DFT results

Compound; Symmetry; System; Method; Remark; Result; experiment
KSn₂Cl₅; I4/mcm; at 4 GPa; r2SCAN; -; hole effective mass mh* harmonically averaged over directions 0.975 mₑ; -
MgAgCu; Imma; -; EAM (force field); -; "Voigt–Reuss–Hill shear modulus 27.47 GPa; isotropic Young's modulus in the Voigt–Reuss–Hill (VRH) scheme 74.11 GPa"; -
Si5C4Ge; I-4m2; +1% uniaxial strain along [001]; MACE-MPA-0 (machine-learned potential); -; "E_strain 0.692 meV/atom; σ_uniaxial (tensile > 0) 1.814 GPa"; -
HT-clinoenstatite magnesium metasilicate; -; -; HSE06@PBE; -; calculated Eg 6.35 eV; MgSiO3 (enstatite, Pbca): band gap = 8.8 eV (300 K, normal-incidence specular reflectance)
zinc-blende CdSe; F-43m; -; bond-order (force field); -; volume per atom 27.6 Å³ per atom; CdSe (P63mc): volume = 28.05 Å³/atom (diffraction)
B2 PtTi; Pm-3m; -; PBEsol; -; "mean density of states in a window of roughly ±0.2 eV centred on EF 1.416 states/eV per atom; ⟨vF⟩ 3.930 10⁵ m/s; C11 170.2 GPa; C12 222.7 GPa; C44 56.36 GPa"; -
K₂ClBr; Cm; -; SevenNet-0+D3(BJ) (machine-learned potential); -; energy relative to the ordered C2/m structure -0.923 meV/atom; -
NbMoN2; Pmma; -; PBEsol; doubtful: it includes the strain energy of another functional's geometry; energy difference ΔE with respect to the P3̄m1 arrangement having 25% dissimilar-atom pairs -10.48 meV/atom; -
Zr8N5; P-4m2; -; PET-OMat-S (machine-learned potential); -; compression modulus 164 GPa; -
Fe₄Co₅Ni; P4/mmm; -3% uniaxial strain along [100]; r2SCAN; -; "c 14.19 Å; ρ_calc 8.586 g cm⁻³; ⟨dNN⟩ 2.424 Å; shortest Co nearest-neighbour distance 2.404 Å; distance from cobalt to the furthest atom in its first coordination sphere 2.871 Å; mean lateral strain ε_lat 1.108 %"; -
In₃P₂As; Imm2; -; PBEsol; -; "vt (polycrystal) 2.447 km/s; Debye temperature from elastic constants 273.4 K"; -
Sn₅SSe₄; R3̄m; -0.5% biaxial strain in the (0001) plane; PBEsol; -; "unit-cell parameter a 4.157 Å; c 51.40 Å; ρ_calc 6.097 g cm⁻³; ⟨dNN⟩ 2.941 Å; shortest Sn nearest-neighbour distance 2.884 Å; distance from tin to the furthest atom in its first coordination sphere 2.967 Å"; -
GaAlP2; P3m1; P3m1 order with 12% unlike pairs; PBE; -; "ρ_calc 3.158 g cm⁻³; ⟨dNN⟩ 2.381 Å; unit-cell parameter a 3.883 Å; c 25.55 Å"; -
orthorhombic LaInO3; Pnma; -1.5% uniaxial strain along [010]; PBE; -; "hole effective mass mh* harmonically averaged over directions 1.178 mₑ; E_strain 1.327 meV/atom; σ_uniaxial (tensile > 0) -1.852 GPa"; -
BaSrO₂; R3̄m; -4.5% biaxial strain in the (0001) plane, other dimensions held; PBEsol+D3(BJ); without LO-TO splitting; highest optical phonon frequency at Γ 472 cm^-1; -
In₄GaAs₂Sb₃; I4̄m2; -; PBE; without LO-TO splitting; highest optical phonon frequency at Γ 212 cm^-1; -